cubic BiCuMg (space group F-43m), using the MgNiBi cell parameters by DFT-r2SCAN → electronic DOS in a window of about ±0.2 eV centered on the Fermi energy 0.140 states/eV per atom
orthorhombic PbZrSr$_2$O$_6$ (space group Amm2), using the Sr$_2$ZrTiO$_6$ cell parameters by DFT-PBE → average nearest-neighbor distance 2.147 Å, average distance from the Pb site to its 4 nearest neighbors 2.045 Å
tetragonal TiCu$_4$S$_4$ (space group I-42m) by DFT-PBEsol → cell parameter a 5.357 Å, lattice parameter c 10.47 Å, crystal density 4.755 g/cm³, average nearest-neighbor distance 2.287 Å, shortest Ti–neighbor distance in the first coordination shell 2.282 Å, distance from titanium to the furthest atom in its first coordination sphere 2.282 Å
CaCu5-type Co$_5$La by DFT-PBEsol → electronic DOS in a window of about ±0.2 eV centered on the Fermi energy 1.651 states/eV per atom, near-E$_F$ spin polarization -80.43 %, largest atomic spin magnetic moment 1.581 μ_B [lab value: ordered moment 1.6 μB (for Co, 293 K, time-of-flight neutron powder diffraction)]
monoclinic Pd$_2$PtTiGe$_2$ (space group P2/m), using the ZrPtPd$_2$Ge$_2$ cell parameters by DFT-PBEsol → electronic DOS in a window of about ±0.4 eV centered on the Fermi energy 0.708 states/eV per atom
orthorhombic gold (space group Cmcm) by PET-OMAD-S (machine-learned potential) (remark: doubtful) → compression modulus 161 GPa [lab value: Au (fcc, Fm-3m): bulk modulus 173.2 GPa (293 K)]
orthorhombic Al$_3$PAsSb (space group Imm2), using the Ga$_3$PAsSb cell parameters by r²SCAN+rVV10 → calculated band gap E$_g$ 1.27 eV
BaSrTi2O6 (space group P4mm), +3% biaxial strain in the (001) plane by DFT-PBEsol → lowest zone-centre optic mode frequency (negative when imaginary) -257.6 1/cm, mean electronic dielectric constant ε$_∞$ 6.638, mean long-wavelength refractive index 2.576 [lab value: Ba0.5Sr0.5TiO3 (alloy, Pm-3m): electronic permittivity 5.43 (298 K, square of refractive index, film deposited at 25% OMR, refractive index squared); Ba0.5Sr0.5TiO3 (alloy, cubic perovskite, Pm-3m): refractive index 2.19 (at 850 nm, 298 K, average over 800-900 nm, polycrystalline PLD film on quartz, transmittance)]
tetragonal HgPdCa$_2$O$_4$ (space group P4/mmm) by DFT (LDA) → calculated band gap E$_g$ 0.00 eV
cubic cesium hexafluorosilicate (space group Fm-3m), at 2.5 GPa by DFT-r2SCAN → lowest zone-centre optic mode frequency (negative when imaginary) 82.74 1/cm
beta-yttrium disilicate by DFT-PBE → cell parameter a 6.917 Å, cell length b 9.065 Å, lattice parameter c 4.780 Å, crystal density 3.919 g/cm³, average nearest-neighbor distance 1.755 Å, angle between the a and c axes of the conventional cell 102.0 degrees [lab value: a = 6.9, b = 8.98, c = 4.72 Å (on the paper's own axes), density 4.02 g/cm³ (β, theoretical (X-ray) density)]
W2SSeTe2 (space group P3m1), -1.5% biaxial strain in the (0001) plane by SevenNet-0+D3(BJ) (machine-learned potential) → volume 21.1 A^3/atom